Calculations on monoclinic Ag2TaNbO6 in #5 with r²SCAN yield a mean distance from the Ag site to its 4 nearest neighbours of 2.573 Å.
Calculations on cubic barium tin oxide (+1% uniaxial strain along [001]) with r²SCAN yield a density of 7.101 g/cm³, a mean distance to the nearest neighbour of 2.239 Å, a shortest distance from O to its first shell of neighbours of 2.063 Å, a longest distance from O to its first shell of neighbours of 2.088 Å and a mean transverse strain of -0.231 %. Experiment gives unstrained BaSnO3 (perovskite type, Pm-3m) a density of 7.232 g/cm³ (X-ray cell volume).
With GGA-PBEsol, we obtain for rhombohedral Cr2O3 (chromium(III) oxide) in #167 (+1% biaxial strain in the (10-10) plane) an electron effective mass of 1.74 m_e.
Calculations on sylvanite AuAgTe4 (+0.75% uniaxial strain along [010]) with r²SCAN yield a lattice constant a of 8.989 Å, a lattice constant b of 4.652 Å, a lattice constant c of 10.22 Å, a density of 7.630 g/cm³, a mean distance to the nearest neighbour of 2.711 Å and a shortest distance from Te to its first shell of neighbours of 2.686 Å. As measured, AuAgTe4 (P2/c) has b = 4.478 Å (X-ray structure refinement, on the paper's own axes). As measured, unstrained AuAgTe4 (sylvanite, P2/c) has a density of 8.161 g/cm³.
Calculations on hexagonal WS2 (tungsten disulphide) in #194 (+3% biaxial strain in the (0001) plane) with DFT-LDA yield a calculated band gap of 0.61 eV. Experimentally, unstrained WS2 (2H, P63/mmc) has a band gap of 1.4 eV (bulk, indirect).
Calculations on a 2D sheet of Ga2Se2Te with GGA-PBE yield a lowest optical phonon at the zone centre (negative if imaginary) of -46.29 cm⁻¹.
Calculations on Au4SnSb in R3 (at 2 GPa) with GGA-PBE yield a volume of 20.8 Å³/atom.
With GGA-PBE, we obtain for rhombohedral TaNb4N5 in #166 (at 6 GPa) a lattice constant a of 3.112 Å, a lattice constant c of 37.91 Å, a density of 9.757 g/cm³, a mean distance to the nearest neighbour of 2.188 Å, a shortest distance from Ta to its first shell of neighbours of 2.175 Å and a longest distance from Ta to its first shell of neighbours of 2.175 Å.
Calculations on hexagonal copper monoselenide with revPBE+SOC yield a density of states within about 0.4 eV of the Fermi level of 0.333 states/eV per atom.
With DFT-LDA, we obtain for rhombohedral Al2PAs in #160 (+1% biaxial strain in the (0001) plane) an energy relative to the unstrained cell of 2.396 meV/atom and a mean in-plane stress, positive in tension of 1.771 GPa.
Calculations on rutile germania in #136 (-0.8% uniaxial strain along [100]) with rigid-ion Morse (force field) yield a volume of 9.4 Å³/atom. In experiments on unstrained GeO2 (P42/mnm), the volume is 9.20 Å³/atom (diffraction).
Calculations on CoNiGeSi in P4mm (-1.5% biaxial strain in the (100) plane) with PET-OMat-S (machine-learned potential) yield an energy relative to the unstrained cell of 2.396 meV/atom and a mean in-plane stress, positive in tension of -2.134 GPa.
Calculations on tetragonal BaCaTi2O6 in #99 (+1.5% biaxial strain in the (001) plane) with HSEsol yield a calculated smallest direct gap of 3.802 eV.
Calculations on TiMn2 Laves phase with GGA-PBEsol yield a lattice constant a of 4.674 Å, a lattice constant c of 7.715 Å, a density of 7.177 g/cm³ and a mean distance to the nearest neighbour of 2.441 Å. In the lab, it shows a = 4.832, c = 7.93 Å (C14).
Calculations on trigonal NbWCrN3 in #156 with MACE-MPA-0 (machine-learned potential) (remark: not the ground state; without LO-TO splitting) yield a highest zone-center phonon of 572 cm-1.
With GGA-PBE, we obtain for tetragonal W7Mo in #115 (-1.6% uniaxial strain along [001]) a density of states within about 0.2 eV of the Fermi level of 0.341 states/eV per atom, an energy relative to the unstrained cell of 7.305 meV/atom and a uniaxial stress, positive in tension of -8.849 GPa.
Calculations on hexagonal MoReS4 in #187 (on the lattice of MoReSe4) with GGA-PBEsol yield a density of states within about 0.2 eV of the Fermi level of 0.492 states/eV per atom.
Calculations on monoclinic FeCo2NiB4 in #6 (+2% biaxial strain in the (010) plane, other dimensions held) with DFT-LDA yield an energy relative to the unstrained cell of 12.74 meV/atom and a mean in-plane stress, positive in tension of 13.74 GPa.
Calculations on rhombohedral WRe3S4Te4 in #160 with GGA-PBE (remark: doubtful: it includes the strain energy of another functional's geometry) yield a formation energy of -0.40 eV/atom.
With GGA-PBEsol, we obtain for orthorhombic Pb2NbSnO6 in #25 a density of states within about 0.2 eV of the Fermi level of 0.260 states/eV per atom.
With PET-OMat-S (machine-learned potential), we obtain for trigonal GeSi2 in #156 a volume of 21.4 Å³/atom.
With WC, we obtain for trigonal Cd3Zn3SSe5 in #156 a formation energy of -0.58 eV/atom.
With HSE, we obtain for wurtzite cadmium selenide a calculated smallest direct gap of 1.635 eV. When it is measured, the band gap is 1.75 eV (n-type).
Calculations on Pb2LaNbO6 in P4/mmm with GGA-PBE yield a calculated band gap of 0.00 eV.
Calculations on rock-salt zinc(II) oxide in #225 (-3% biaxial strain in the (110) plane, other dimensions held) with GGA-PBEsol yield an energy relative to the unstrained cell of 27.74 meV/atom and a mean in-plane stress, positive in tension of -14.86 GPa.
Calculations on monoclinic Si4CSn3 in #6 with TPSS yield a density of states within about 0.2 eV of the Fermi level of 0.205 states/eV per atom.
Calculations on tetragonal Fe2Mn3Ni3 in #115 (on the lattice of Fe2Pt3Ni3) with DFT-LDA yield a magnetic moment of 1.95 μB/atom.
With DFT-LDA, we obtain for Cs2SnCdCl6 in P4/mmm (on the lattice of Cs2SnGeCl6) a calculated band gap of 0.00 eV.
With GGA-PBEsol, we obtain for tetragonal Ca2Mn2N in #123 (-0.5% biaxial strain in the (001) plane) a magnetic moment of 0.00 μB/atom.
Calculations on trigonal In3Te2S in #164 (+1.5% biaxial strain in the (0001) plane) with GGA-PBE yield a density of states within about 0.2 eV of the Fermi level of 0.466 states/eV per atom, an energy relative to the unstrained cell of 2.343 meV/atom and a mean in-plane stress, positive in tension of 0.853 GPa.
Calculations on 1T-palladium ditelluride with r²SCAN yield a density of states within about 0.2 eV of the Fermi level of 0.462 states/eV per atom.
Calculations on tetragonal Cd2SeTe in #115 with r²SCAN yield an energy relative to the P3m1 structure of -4.53 meV/atom.